At the r2SCAN+rVV10 level, Mg2SnMoSe6 [P1] (spin-paired calculation) shows an energy of formation of -0.89 eV per atom. According to r2SCANh, CuB2O4 [I-42d] has a band gap by r2SCANh of 2.93 eV and an excess of the least direct gap over the band gap by r2SCANh of 0.01 eV. Experimentally, it has an optical gap of 3.8 eV (onset of charge-transfer absorption; weaker crystal-field absorption at 1.35-2.5 eV). At the r2SCAN level, WMo2N3 [P-31m] shows an energy of formation of -0.42 eV per atom. At the r2SCAN level, Cu2NbO4F [Cmc2_1] shows a net moment of 0.00 μB per atom. According to PBEsol, BaSO4 [P6_222] (compare: structure) has a volume in PBEsol of 19.11 Å³ per atom and a formation energy in PBEsol of -2.316 eV per atom. When BaSO4 (Pnma) is measured, the volume is 14.44 Å³/atom (293 K, diffraction). When BaSO4 (barite, Pnma) is measured, the formation enthalpy is -1465 kJ/mol (298 K). According to r2SCAN+U, Fe11O16 [Pm] has a largest atomic moment of 3.92 μB, a magnetisation of 0.93 T and a lead of parallel spins over the best other order of -175 meV per magnetic atom. At the r2SCAN+rVV10 level, marcasite FeTe2 [Pnnm] shows a density of 8.24 g/cm³ and a cohesive energy of 3.41 eV/atom. Measurements on FeTe2 (Pnnm) find a density of 8.092 g/cm³ (frohbergite, 298 K, X-ray cell volume) and a cohesive energy of 3.02 eV per atom (atomization enthalpy at 298 K, from formation enthalpy). At the r2SCAN level, the (107) surface of Co2Be [I4/mmm] shows a work function of 4.51 eV. According to r2SCAN+rVV10, a (12-32)-oriented CsBa2Au2Bi surface [P-3m1] has a surface energy of 0.51 J/m². According to r2SCAN, InZrTaN4 [Pnma] has an energy of formation of -0.95 eV per atom. At the r2SCAN level, Ba2AlIO6 [Fm-3m] shows a net moment of 0.00 μB per atom. At the r2SCAN level, CsBiOF4 [Pmma] shows an energy of formation of -2.18 eV per atom. According to r2SCAN+rVV10, Au2Sc2SnS4 [Pm] has an energy of formation of -1.19 eV per atom. According to r2SCAN+rVV10, CuCoAuSe3 [P2_1/c] (remark: the magnetic order is undecided) has a net moment of 0.14 μB per atom. At the r2SCAN level, ScFeRh2 [Fm-3m] shows a shear modulus of 75 GPa and a Young's modulus of 197 GPa. At the HSE06+D3 level, (CH4ON2)2(As4O6) [P-4m2] shows a net moment of 0.00 μB per atom.